First-principles data

Crystal; Symmetry; System; experiment; Method; Remark; Calculated smallest direct gap [eV]
titanium orthosilicate; #186; -; -; PBE0+D3(BJ)-ATM; -; 6.639
cubic BaTiO3; Pm-3m; +1% uniaxial strain along [110]; unstrained BaTiO3 (Pm-3m): band gap = 3.41 eV (thermal gap from high-temperature equilibrium conductivity (above 600 C), conductivity minimum vs PO2); HSE03; -; 2.908
Be2SbI; #156; -; -; DFT-HSE06; -; 0.970
tin dioxide; #154; -; SnO2 (P42/mnm): band gap = 3.6 eV (n-type); PBEsol+D3; -; 1.353
CaIrO3-type gallium oxide; #63; -; Ga2O3 (β, C2/m): smallest direct gap = 4.9 eV (ARPES); DFT-PBE; -; 1.495
ordered Ge0.5Si0.5O2; #65; -; -; PBEsol+U; -; 2.683
PbTiO3; Amm2; -; -; GW (G₀W₀@PBE); -; 3.826
ordered Hf0.5Ti0.5O2; #65; -; -; GW (G₀W₀@LDA); -; 3.930
In3ScAl2N6; P31m; -; -; HSEsol; -; 2.236
PbBr2; Cmce; +1% biaxial strain in the (001) plane; unstrained PbBr2 (Pnma): optical gap = 3.97 eV (8 K, polarized reflectance); r²SCAN+rVV10; -; 2.937
wurtzite germanium carbide; -; at p = 1.5 GPa; -; GW (G₀W₀@PBEsol); -; 4.008
Ca2ScNbO6; P4/mmm; at 4.5 GPa; -; HSEsol; -; 2.642
Ga3Al3As5P; #156; -; -; HSE03; -; 1.362
ordered CuIn0.5Al0.5O2; #164; -; -; DFT-PBE; -; 1.456
ordered Hf0.25Zr0.75O2; #111; -3% (110) biaxial strain, out-of-plane dimension fixed; -; GW (G₀W₀@PBEsol); -; 5.720
GaAl2P2As; #44; shear strain of +4.5% between the [001] and [100] directions; -; PBE0@PBE; -; 2.888
ordered In0.75Al0.25N; #25; -; -; DFT (LDA); -; 0.150
In4O4SeS; #187; (0001)-plane biaxial strain: +0.5%; -; PBE0; -; 0.733
ordered WS0.75Se1.25; #6; -; -; r²SCANh; -; 1.809
Al5InN6; #157; -; -; GW (G₀W₀@PBE); -; 4.212
ordered Ge2Sn0.5Si0.5N4; #160; +1% (0001) biaxial strain, out-of-plane dimension fixed; -; HSE06+D3(BJ); -; 2.742
1:2 ordered perovskite barium magnesium niobate; -; -3.6% uniaxial deformation along [0001], cell otherwise fixed; -; DFT-r2SCAN; -; 3.396
Pb2AlNbO6; #123; -; -; HSE06@PBE; -; 2.447
In2GaAs3; #119; -; -; SCAN; doubtful: the gap is so narrow that the bands may be crossed or inverted; 0.019
SnCdO2; -; sheet; -; DFT-PBEsol; -; 2.512
GeSi9; I-4; on the lattice of SnSi9; -; HSE06@PBE; -; 1.880
ordered PbHf0.5Ti0.5O3; #123; -; -; LDA (VWN); -; 1.608
Bi2Te2Se; -; nanosheet, in-plane εxx = εyy = +2%; -; HSE06@PBE; -; 1.706
Na2Be2O3; #14; shear strain of +1.12% between the [001] and [010] directions; -; HSE06@PBE; -; 6.183
21R-silicon carbide; #160; (0001)-plane biaxial strain: +3.6%; unstrained SiC (3C, F-43m): smallest direct gap = 6.0 eV (298 K); DFT-PBE; -; 2.843
Cs2HgTiF6; #225; at p = 3 GPa; -; DFT-HSE06; -; 2.600
ordered Si0.1Ge0.9; #160; -; -; DFT-PBE; -; 0.336